AgCu₂Sn in P6̄m2 | PET-OMat-S (machine-learned potential) | volume: 18.3 Å³ per atom
NbSSe in P3m1 | AM05 | calculated band gap: 0.00 eV
wurtzite boron phosphide in P6₃mc | HSE06@PBE | calculated smallest direct gap: 3.597 eV; vs observed: BP (F-43m): smallest direct gap = 4.25 eV (film, photo- and electroreflectance)
As₂FeMo in Pmn2₁ | PBE | longest distance from Mo to its first shell of neighbours: 2.622 Å
C15 Co₂Sc | PBE (remark: doubtful) | volume: 13.6 Å³ per atom; vs observed: volume = 13.63 Å³/atom (diffraction)
rock-salt lead telluride in Fm3̄m, +2.4% uniaxial strain along [001], other dimensions held | PBE | lowest optical phonon at the zone centre (negative if imaginary): -39.79 cm⁻¹
Li₂O₆TiW in Pmm2 | PBE | lattice constant a: 3.801 Å | lattice constant b: 7.683 Å | lattice constant c: 4.135 Å | density: 4.697 g/cm³ | mean distance to the nearest neighbour: 1.841 Å
ZrPtSi in F-43m | GW (G0W0@PBEsol) | calculated band gap: 1.69 eV